First-principles data

| crystal | space group | case | experimental value | functional | V/N [Å3/atom] |
|---|---|---|---|---|---|
| SbSe5 | P2/m | - | - | PBEsol | 23.9 |
| chalcopyrite ZnGeAs$_2$ | - | under biaxial strain of +1.2% in the (110) plane | unstrained ZnGeAs2 (I-42d): volume = 22.40 Å³/atom (diffraction) | LDA | 22.1 |